{"formula": "AlBN₂", "sg": "P3m1", "case": "(112̄0) face, 7.1 Å film", "xc": "r2SCAN", "average nearest-neighbor distance [Å]": 1.589, "distance between the top and bottom atomic planes of the slab [Å]": 5.971, "minimum interatomic distance [Å]": 1.433}
{"formula": "Ba2FeNbO6", "sg": "P4/mmm", "xc": "r2SCAN", "DOS within ~0.4 eV of E_F [states/eV per atom]": 0.115, "spin polarisation in the vicinity of the Fermi level [%]": -39.35, "largest local spin magnetic moment μ_spin [Bohr magnetons]": 3.994}
{"formula": "Cd₂HF₃", "sg": "Pn3̄m", "xc": "PBE", "CBM effective mass [m_0]": 0.87}
{"formula": "Y3Ni2PdAl3", "sg": "P-6", "xc": "PBEsol", "calculated band gap [eV]": 0.00}
{"formula": "Ga2AsP", "sg": "P3m1", "case": "neutral As-on-P antisite (site 3 of 3), 36-atom cell", "measured": "undoped Ga2AsP (alloy, F-43m): band gap 2.0 eV (300 K)", "xc": "PBEsol", "calculated maximum bandgap in the neighbourhood of the Fermi energy [eV]": 0.892, "calculated HOMO-LUMO gap [eV]": 0.892}
{"formula": "Ga₂TeSe", "case": "nanosheet", "xc": "rev-vdW-DF2", "calculated band gap [eV]": 1.21}
{"formula": "Au", "sg": "Fm-3m", "measured": "volume 16.88 Å³/atom (293 K, diffraction)", "xc": "PBE", "volume per atom [Å³/atom]": 18.1}
{"formula": "Ca₂P", "sg": "R3̄m", "case": "(112̄0) face, 10.4 Å film", "xc": "PBEsol", "work function Φ [eV]": 2.97}
{"formula": "In₂NP", "sg": "R3m", "xc": "LDA", "calculated band gap [eV]": 0.00}
{"formula": "CoFe", "sg": "Pm-3m", "case": "(110) surface, 3.9 Å film", "xc": "PBE", "remark": "doubtful: the cells may differ in a second way, such as a distortion that only some of them made, so their differences needn't come from the stated change", "DOS within ~0.2 eV of E_F [states/eV per atom]": 3.167}
{"formula": "fct CoPt", "case": "(110) face, 9.4 Å film", "measured": "bulk CoPt (phase not stated): band gap 0 eV (metallic, no gap)", "xc": "PBE", "calculated band gap [eV]": 0.00}
{"formula": "bismuth selenide", "case": "Sb-for-Se substitution (3-fold site) in a sheet, 4.76% Sb", "xc": "PBEsol", "calculated maximum bandgap in the neighbourhood of the Fermi energy [eV]": 0.682, "calculated HOMO-LUMO gap [eV]": 0.000}